{"formula": "tetragonal intermetallic Hg2Cd", "sg": "I4/mmm", "xc": "r²SCAN+rVV10", "total solar absorptance of a smooth, flat surface [%]": 21, "plasmonic quality factor −ε1/ε2 at 633 nm": 1.74, "optical reflectivity at a wavelength of 633 nm [%]": 81}
{"formula": "TeCl", "sg": "Cm", "xc": "r²SCAN+D4", "computed Eg [eV]": 1.5}
{"formula": "orthorhombic lanthanum tantalum oxynitride (LaTaON2)", "sg": "Pmc21", "measured": "LaTaON2 (alloy, C2/m): static permittivity = 200", "xc": "r2SCAN meta-GGA", "total (electronic + ionic) dielectric constant": 103}
{"formula": "La4Ac2O6Te3", "sg": "I4/mmm", "xc": "DFT (PBEsol)", "computed minimum direct band gap [eV]": 2.09}
{"formula": "orthorhombic intermetallic Ta2Sn", "sg": "Pnma", "xc": "r2SCAN meta-GGA", "E_f [eV/atom]": 0.0}
{"formula": "tetragonal germanium(IV) oxide (GeO2)", "sg": "I4/mcm", "measured": "GeO2 (rutile, P42/mnm): band gap = 4.68 eV (10 K, optical absorption)", "xc": "HSE06 hybrid DFT", "computed Eg [eV]": 4.6}
{"formula": "tetragonal lithium palladium hydride (LiPd2H)", "sg": "I4/mmm", "xc": "r2SCAN meta-GGA", "bulk resistivity at room temperature [micro-ohm cm]": 4}
{"formula": "orthorhombic Rb2SiP2", "sg": "Ibam", "xc": "DD-r²SCANH with spin-orbit coupling", "DD-r²SCANH Eg(min. direct) − Eg(fundamental) [eV]": 0.59}